DFT results

HfV<sub>3</sub>P<sub>2</sub> [I4mm] | DFT-r2SCAN (remark: without LO-TO splitting) | top zone-centre optical mode 425 1/cm
Cu2ZnGeTe4 [I-4] | DFT-PBEsol (remark: without LO-TO splitting) | top zone-centre optical mode 212 1/cm
NbMoIr<sub>2</sub>Al<sub>4</sub> [P-4m2] | PET-OMat-S (machine-learned potential) (remark: without LO-TO splitting) | top zone-centre optical mode 380 1/cm
Ba<sub>3</sub>GaO<sub>4</sub>F [I4/mcm] | DFT-HSE06 (remark: without LO-TO splitting) | top zone-centre optical mode 639 1/cm
NaSnCl<sub>3</sub> [Cmc2<sub>1</sub>], on the lattice of NaSnBr3 | rVV10 (remark: without LO-TO splitting) | top zone-centre optical mode 224 1/cm
NaLi<sub>2</sub>N [I-4m2] | WC (remark: without LO-TO splitting) | top zone-centre optical mode 693 1/cm
orthorhombic VIr, +2.4% uniaxial strain along [010] | DFT-HSE06 (remark: without LO-TO splitting) | top zone-centre optical mode 391 1/cm
Ba<sub>3</sub>Lu<sub>4</sub>O<sub>9</sub> [R3], -1.2% biaxial strain in the (10-10) plane | DFT-r2SCAN (remark: without LO-TO splitting) | top zone-centre optical mode 700 1/cm
AuCuAl<sub>2</sub>Se<sub>4</sub> [I-4], +1.12% shear strain between [100] and [001] | DFT-PBEsol (remark: without LO-TO splitting) | top zone-centre optical mode 361 1/cm
Hf<sub>2</sub>GaC [R-3m], +1.5% uniaxial strain along [11-20] | DFT-r2SCAN (remark: without LO-TO splitting) | top zone-centre optical mode 594 1/cm
CdI2-type SiS<sub>2</sub> [P-3m1], +2.25% uniaxial strain along [11-20], other dimensions held | rev-vdW-DF2 (remark: without LO-TO splitting) | top zone-centre optical mode 547 1/cm [experiment: unstrained SiS2 (bulk chain structure of edge-sharing tetrahedra, Ibam): highest zone-centre phonon 630 cm⁻¹ (Raman)]
monoclinic InVO<sub>4</sub> [C2/m] | DFT-PBEsol (remark: without LO-TO splitting) | top zone-centre optical mode 958 1/cm [experiment: InVO4 (Cmcm): highest zone-centre phonon 918 cm⁻¹ (Raman)]
Ca<sub>4</sub>TaNbN<sub>6</sub> [C2] | SevenNet-l3i5 (machine-learned potential) (remark: without LO-TO splitting) | top zone-centre optical mode 615 1/cm
Mg3Te2S [Cc] | DFT-r2SCAN (remark: without LO-TO splitting) | top zone-centre optical mode 316 1/cm
YTlSSe [P-6m2], -3.6% uniaxial strain along [0001], other dimensions held | DFT-HSE06 (remark: without LO-TO splitting) | top zone-centre optical mode 289 1/cm
delafossite YCuO<sub>2</sub> [R-3m], +2.4% biaxial strain in the (0001) plane | DFT-PBEsol (remark: without LO-TO splitting) | top zone-centre optical mode 667 1/cm